DFT results

Crystal & Space group & System & Theory & Remark & Result & experiment \\
\hline
orthorhombic manganese(IV) oxide (MnO$_{2}$) & Pnnm, No. 58 & - & OFR2 & - & density of states within about 0.2 eV of the Fermi energy 0.081 states/eV per atom; largest atomic spin magnetic moment 2.523 μ_B & MnO2 (P42/mnm): ordered moment 2.34 μB (for Mn) \\
AgSnSb & F-43m & +0.75% uniaxial strain along [001] & HISS+SOC & - & strain energy per atom 0.234 meV atom⁻¹; uniaxial stress (+ tensile, − compressive) 0.378 GPa & - \\
monoclinic Sr$_{2}$PbSnO$_{6}$ & P2$_{1}$/c, No. 14 & 4 GPa & MS1 & - & calculated electronic band gap 1.65 eV & - \\
trigonal ordered Ga$_{1.5}$Al$_{0.5}$AsN & P3m1, No. 156 & - & GGA-PBEsol & - & formation energy -0.14 eV per atom & - \\
Mg2NiCu & Fm-3m & - & GGA-PBEsol & - & bulk modulus K 87 GPa & - \\
Hf5Mg & P4/mmm & - & HSE06 & - & density of states within about 0.2 eV of the Fermi energy 0.800 states/eV per atom & - \\
orthorhombic TaVGe$_{2}$Si$_{2}$ & Amm2, No. 38 & - & LDA & - & formation energy -0.31 eV per atom & - \\
tetragonal MgLaY & I4mm, No. 107 & [110], [001] shear strain component = +3.38% & GGA-PBEsol & - & lowest zone-center optical phonon frequency (negative if imaginary) 60.02 1/cm & - \\
TaVC2 & P4/mmm & - & PBEsol+DMFT & - & long-time d-shell moment in the paramagnet (maximum over sites) 0.243 μ_B; maximum short-time (τ = 0) d-shell moment 1.778 μ_B; mass enhancement factor 1.220 & - \\
orthorhombic ordered Ga$_{0.25}$In$_{0.75}$P$_{0.25}$As$_{0.75}$ & Pmm2, No. 25 & - & r²SCAN & - & volume per atom 26.2 Å³ per atom & - \\
TiAu3 & Pm-3m & - & MS1 & - & net spin moment 0.49 μ_B/atom & - \\
Hf3VC4 & Pm-3m & - & HSE06 & - & formation energy -0.78 eV per atom & - \\
alpha-PtO2 & P-3m1 & - & DD-r2SCANH & - & calculated electronic band gap 2.59 eV & PtO2 (P-3m1): band gap 1.8 eV (nanostructure, quoted from Jin et al.) \\
Sr2Na2NiO2Se2 & I4/mmm & - & r²SCAN & doubtful & G$_{H}$ 37.36 GPa; VRH Young's modulus 92.88 GPa; second-order elastic constant C$_{11}$ 117.6 GPa; second-order elastic constant C$_{12}$ 44.17 GPa; second-order elastic constant C$_{13}$ 35.65 GPa; second-order elastic constant C$_{33}$ 84.75 GPa & - \\
Cu2CdSiS4 & Pmn21 & at 10 GPa & AM05 & - & volume per atom 17.2 Å³ per atom & Cu2CdSiS4 (Pmn21) at ambient pressure: volume 19.24 Å³/atom (diffraction) \\
hexagonal chromium diphosphide (CrP$_{2}$) & P6$_{3}$/mmc, No. 194 & - & optB88-vdW+U & - & second-order elastic constant C$_{33}$ 424.8 GPa; second-order elastic constant C$_{44}$ 88.13 GPa; Poisson's ratio ν$_{H}$ in the Hill approximation 0.331; speed of sound (longitudinal, polycrystalline) 6.806 km/s; S-wave velocity of the polycrystalline material 3.421 km/s; elastic-constant Debye temperature T$_{D}$ 465.3 K & - \\
rhombohedral CuGe$_{4}$S$_{2}$Se$_{3}$ & R3m, No. 160 & - & PET-OMAD-S (machine-learned potential) & - & second-order elastic constant C$_{11}$ 63.10 GPa; second-order elastic constant C$_{12}$ 73.89 GPa; second-order elastic constant C$_{13}$ 30.07 GPa; second-order elastic constant C$_{33}$ 42.25 GPa; second-order elastic constant C$_{44}$ -32.58 GPa & - \\
tetragonal Ba$_{6}$ZrSe$_{6}$S$_{2}$ & I4/mmm, No. 139 & - & GGA-PBEsol & - & speed of sound (longitudinal, polycrystalline) 3.855 km/s; S-wave velocity of the polycrystalline material 2.188 km/s; elastic-constant Debye temperature T$_{D}$ 222.3 K & - \\
orthorhombic CsMgAuSe$_{2}$ & Cmme, No. 67 & - & HSE06 & - & calculated electronic band gap 3.09 eV & - \\
Au2AgInSb & P3m1 & - & HSE06 & doubtful: it relaxed to a cell whose proportions differ from the given one's by over 8% & lowest zone-center optical phonon frequency (negative if imaginary) 45.19 1/cm & - \\
tetragonal ordered Mg$_{0.5}$Zn$_{0.5}$Hf$_{0.25}$Zr$_{1.75}$ & I4mm, No. 107 & +3% [001] uniaxial strain, lateral dimensions fixed & HSE06 & - & density of states within about 0.4 eV of the Fermi energy 0.602 states/eV per atom; strain energy per atom 5.527 meV atom⁻¹; uniaxial stress (+ tensile, − compressive) 2.215 GPa & - \\
monoclinic CdAlSiN$_{3}$ & P2$_{1}$, No. 4 & - & HSEsol & - & calculated electronic band gap 3.35 eV & - \\
rhombohedral NaAg$_{2}$ScCl$_{6}$ & R$\bar{3}$, No. 148 & -1% uniaxial deformation along [1$\bar{1}$00] & r²SCAN & - & strain energy per atom 0.213 meV atom⁻¹; uniaxial stress (+ tensile, − compressive) -0.283 GPa & - \\
tetragonal KHI$_{2}$ & I4/mcm, No. 140 & (001) biaxial strain, ε = +3% & HSE06 & without LO-TO splitting & highest Γ-point phonon frequency 666 1/cm & - \\
rhombohedral ordered Mg$_{0.2}$Cd$_{0.2}$Hg$_{0.6}$S & R3m, No. 160 & - & TASK & - & calculated electronic band gap 1.15 eV & - \\
Pt3ZnGa2 & P4/mmm & - & GGA-PBEsol & without LO-TO splitting & highest Γ-point phonon frequency 197 1/cm & - \\
hexagonal Ti$_{2}$In & P6$_{3}$/mmc, No. 194 & - & r2SCAN+D3(BJ) & - & density of states within about 0.2 eV of the Fermi energy 1.165 states/eV per atom & - \\
tetragonal LuScZnIn & I4/mmm, No. 139 & (110) biaxial strain, ε = -1.5% & SG4 & - & calculated electronic band gap 0.00 eV & - \\
Ti2Ag3 & C2/m & - & LDA & - & net spin moment 0.30 μ_B/atom & - \\
hexagonal PdRuGe & P6$_{3}$/mmc, No. 194 & - & optB88-vdW & - & density of states within about 0.2 eV of the Fermi energy 0.809 states/eV per atom & - \\
cubic V$_{2}$MoCr & Fm$\bar{3}$m, No. 225 & - & PET-OMAD-S (machine-learned potential) & - & speed of sound (longitudinal, polycrystalline) 5.876 km/s; S-wave velocity of the polycrystalline material 2.459 km/s; elastic-constant Debye temperature T$_{D}$ 352.3 K & - \\
orthorhombic Rb$_{3}$AgO$_{2}$ & Ibam, No. 72 & - & r2SCAN+D3(BJ) & - & electron effective mass 0.64 m0 & - \\